Simulation summary

## hafnium trisulfide [P21/m, No. 11]
DD-RSH-CAM results
calculated width of the largest electronic gap close to E_F: 2.243 eV
calculated occupied-unoccupied gap: 2.243 eV
expt.: band gap = 2.45 eV (monoclinic P2_1/m, single crystal, UV-VIS absorption)

## Ge3P4 [P-43m, No. 215]
DD-RSH-CAM results
calculated width of the largest electronic gap close to E_F: 0.778 eV
calculated occupied-unoccupied gap: 0.778 eV

## barium metaniobate [Pbam, No. 55], Ru dopant on a Nb site (RuNb), 1 in every 8 substituted
HSE results
calculated width of the largest electronic gap close to E_F: 2.637 eV
calculated occupied-unoccupied gap: 2.637 eV
net magnetic moment of the simulation cell (spin only): 3 μB
maximum local spin moment: 1.719 μB
expt.: undoped BaNb2O6 (C2221): band gap = 3.84 eV (powder, diffuse reflectance)

## SnGe2Si13 [P-42m, No. 111], P dopant on a Ge site (PGe) (site 1 of 2), 1 in every 4 substituted
HSE results
calculated width of the largest electronic gap close to E_F: 0.857 eV
calculated occupied-unoccupied gap: 0.000 eV

## Sr2CdO3 [Immm, No. 71], neutral O interstitial (O_{i}), 30-atom supercell
HSE results
calculated width of the largest electronic gap close to E_F: 3.431 eV
calculated occupied-unoccupied gap: 3.431 eV

## InSbSe [Cm]
evGW@r²SCAN results
calculated width of the largest electronic gap close to E_F: 1.869 eV
calculated occupied-unoccupied gap: 1.869 eV

## Zr3Ge2SiN8 [Imm2, No. 44], neutral Si interstitial (Si_{i}), 28-atom supercell
GW (G0W0 from r²SCAN) results
remark: doubtful: the cells may differ in a second way, such as a distortion that only some of them made, so their differences needn't come from the stated change
calculated width of the largest electronic gap close to E_F: 1.451 eV
calculated occupied-unoccupied gap: 1.451 eV

## silver aluminate [I-42d, No. 122], neutral O interstitial (O_{i}), 32-atom supercell
HSE12s results
calculated width of the largest electronic gap close to E_F: 1.738 eV
calculated occupied-unoccupied gap: 0.995 eV
expt.: undoped AgAlO2 (Pna21): band gap = 2.95 eV (powder)

## chalcopyrite silver gallium sulfide [I-42d, No. 122]
LC-ωPBE results
calculated width of the largest electronic gap close to E_F: 7.285 eV
calculated occupied-unoccupied gap: 7.285 eV
expt.: band gap = 2.7 eV (300 K, thermal gap)

## cesium sodium yttrium chloride [Fm-3m, No. 225], neutral H interstitial defect (H_{i}), 30-atom supercell
GGA-PBEsol results
calculated width of the largest electronic gap close to E_F: 2.463 eV
calculated occupied-unoccupied gap: 2.463 eV

## CdZn2S2Se [R3m, No. 160], neutral Zn vacancy (VZn) (next to 3 S and 1 Se), 24-atom supercell
r²SCAN results
calculated width of the largest electronic gap close to E_F: 1.738 eV
calculated occupied-unoccupied gap: 0.000 eV

## CsHg2InSe4 [I222, No. 23], S dopant on a Se site (SSe), 1 in every 16 substituted
GGA-PBEsol results
calculated width of the largest electronic gap close to E_F: 1.436 eV
calculated occupied-unoccupied gap: 1.436 eV